First-principles data

Compound, Symmetry, Case, Method, Remark, Calculated minimum direct band gap [eV], observed
α-GeTe, R3m, -, r2SCAN, -, 0.450, -
MgZnO2, Pmmn, +2% biaxial strain in the (010) plane, PBE+D3(BJ), -, 2.839, "MgZnO2 (alloy, P63mc): band gap 4.5 eV (film)"
Sr2CaMoO6, Fm-3m, at 2 GPa, HSE06, -, 3.522, "Sr2CaMoO6 (P21/c) at ambient pressure: optical gap 2.7 eV (at room temperature, from the onset of optical absorption)"
AlN, Fm-3m, -, GW (G₀W₀@PBE), -, 7.048, "AlN (F-43m): smallest direct gap 5.93 eV (film, spectroscopic ellipsometry)"
Zn2SnGeN4, Pc, "+1.5% uniaxial strain along [001], other dimensions held", LDA, -, 0.800, -
SnGeSi2O8, Immm, -, GW (G₀W₀@PBE), -, 4.729, -
B1 lithium hydride, -, +3% uniaxial strain along [110], GW (G₀W₀@PBE), -, 4.803, -
HfZr2TiO8, Pmm2, -, WC, -, 2.329, -
GaB5N6, P-62m, -1.6% biaxial strain in the (11-20) plane, LDA, -, 3.748, -
MoWO6, P4cc, -, PBEsol, -, 0.818, -
SnSSe, R3m, -, HSE06@PBE, -, 1.361, -
LuYSc2O6, Pm, -, PBEsol, -, 3.205, -
Ga3InN4, Pm, -2% uniaxial strain along [010], HSE06@PBE, -, 1.883, "Ga3InN4 (alloy, P63mc): band gap 2.55 eV (film, 105 nm, 295 K, optical transmission)"
TiO2 (titanium dioxide), P3221, -, PBE, -, 3.367, "TiO2 (anatase, I41/amd): smallest direct gap 3.5 eV"
ZrTiO4 (zirconium titanate), I-4m2, +4.5% biaxial strain in the (001) plane, PBE, -, 2.312, "unstrained ZrTiO4 (alloy, Pbcn): band gap 3.65 eV (diffuse reflectance at room temperature)"
CdY2P2Br2, R3m, +1.5% biaxial strain in the (0001) plane, HSE06, -, 1.284, -
ferroelectric LiTaO3, R3c, -2.4% biaxial strain in the (11-20) plane, PBEsol, -, 3.844, unstrained LiTaO3 (R3c): smallest direct gap 4.9 eV (298 K)
cubic TiS2, Fd-3m, at 4 GPa, GFN1-xTB (tight binding), doubtful: the gap is so narrow that the bands may be crossed or inverted, 0.096, -
W2Se3S, Cm, +2.4% biaxial strain in the (001) plane, HSE06@PBE, -, 1.776, -
Cu2CaO4, I41/a, "-4.5% biaxial strain in the (001) plane, other dimensions held", BLYP+D3, -, 0.907, -
Ge5Si, P3m1, -, PBEsol, -, 0.300, -
AgRbS, P4/nmm, -, HSE06+D3(BJ), -, 1.769, -
4H-ZnS, P63mc, +1.6% biaxial strain in the (10-10) plane, HSE06@PBE, -, 3.253, "unstrained ZnS (4H, P63mc): band gap 3.85 eV"
Ca2TiGeO6, R3, -, PBEsol, -, 3.141, -